DFT results

Crystal  Symmetry  System  measured  Functional  Remark  Result
zincblende CdS  -  -  electronic permittivity 5.27 (zincblende), refractive index 2.5 (hawleyite, at 589 nm)  RPBE+D3  doubtful  ε∞ (isotropic average) 5.952; direction-averaged n(0) 2.440
trigonal AlBN2  P3m1, No. 156  [0001] axis strained uniaxially by +1.2%  -  BLYP  -  ε∞ (isotropic average) 4.741; direction-averaged n(0) 2.178; ne − no 0.014
wurtzite AlAs  P63mc  +3% biaxial strain in the (0001) plane  unstrained AlAs (zincblende, F-43m): electronic permittivity 8.16, refractive index 3.3 (about 540-590 nm where possible)  GGA-PBEsol  doubtful  ε∞ (isotropic average) 9.840; direction-averaged n(0) 3.137
ZnGeN2  R-3m  -  ZnGeN2 (alloy, P63mc): refractive index 2.35 (film, at 632.8 nm, rutile prism coupling)  GGA-PBEsol  doubtful  ε∞ (isotropic average) 8.642; direction-averaged n(0) 2.940
orthorhombic HfZrO4  Cmmm, No. 65  -  -  GGA-PBE  -  ε∞ (isotropic average) 4.791; direction-averaged n(0) 2.189
wurtzite ZnSe  P63mc, No. 186  -1% biaxial strain parallel to (0001)  unstrained ZnSe (F-43m): electronic permittivity 5.9, refractive index 2.4 (mean value)  GGA-PBE  doubtful  ε∞ (isotropic average) 7.175; direction-averaged n(0) 2.679
monoclinic BiTaBr8  P2/m, No. 10  -  -  PBE+D3(BJ)  doubtful  ε∞ (isotropic average) 6.249; direction-averaged n(0) 2.500
orthorhombic InAlPAs  Pmm2, No. 25  [001] axis strained uniaxially by -0.5%  -  GGA-PBEsol  doubtful  ε∞ (isotropic average) 10.61; direction-averaged n(0) 3.258
ZnTe  F-43m  -0.5% biaxial strain in the (001) plane  unstrained ZnTe (zincblende, F-43m): electronic permittivity 7.3  GGA-PBE  doubtful  ε∞ (isotropic average) 9.083
orthorhombic K4Ag2AsBi  Amm2, No. 38  +3% biaxial strain parallel to (001), zero out-of-plane strain  -  GGA-PBEsol  doubtful  ε∞ (isotropic average) 7.706; direction-averaged n(0) 2.776
orthorhombic RuAsP  Pmn21, No. 31  -  -  GGA-PBE  doubtful  ε∞ (isotropic average) 21.68; direction-averaged n(0) 4.656
monoclinic Na2O6IBr  Cm, No. 8  -  -  GGA-PBEsol  -  ε∞ (isotropic average) 2.329; direction-averaged n(0) 1.526
rocksalt CsCl  -  -  refractive index 1.534 (rock-salt, at 589 nm, high-temperature phase); CsCl (CsCl type, Pm-3m): electronic permittivity 2.6 (infrared reflectivity oscillator fit)  LDA  -  ε∞ (isotropic average) 2.637; direction-averaged n(0) 1.624; ne − no 0.000
monoclinic NaOH  P21/m  -  NaOH (orthorhombic, Cmcm): refractive index 1.472 (at 589 nm, greatest principal value)  PBE+D3(BJ)  -  ε∞ (isotropic average) 2.338; direction-averaged n(0) 1.529
rhombohedral NaBiZr2O6  R3, No. 146  -  -  r2SCAN+D3(BJ)-ATM  -  ε∞ (isotropic average) 4.765; direction-averaged n(0) 2.183; ne − no -0.100
wurtzite MgTe  -  -  -  GGA-PBE  -  ε∞ (isotropic average) 5.488; direction-averaged n(0) 2.343; ne − no 0.026